DFT results

* Li$_{2}$SbNbO$_{6}$ (R$\bar{3}$), uniaxial strain ∥ [0001]: +1.5%: DFT (PBE) strain energy 1.340 meV/atom, applied uniaxial stress (σ > 0 for tension) 2.641 GPa
* Mn-Ni-Ag compound MnNiAg$_{2}$ (P4/mmm): DFT-LDA (remark: without LO-TO splitting) highest-frequency Γ mode without LO–TO splitting 222 1/cm
* ordered Ga$_{0.75}$In$_{0.25}$N (Cm): r2SCAN+D3(BJ) calculated minimum vertical band gap 1.207 eV; vs observed: Ga0.75In0.25N (alloy, wurtzite, P63mc): band gap 2.71 eV (film, spectroscopic ellipsometry)
* Pb$_{2}$MgSe$_{2}$Te (P$\bar{3}$m1), uniaxial [0001] strain of +2.4%, laterally clamped: DFT (PBE) CBM effective mass 0.23 m0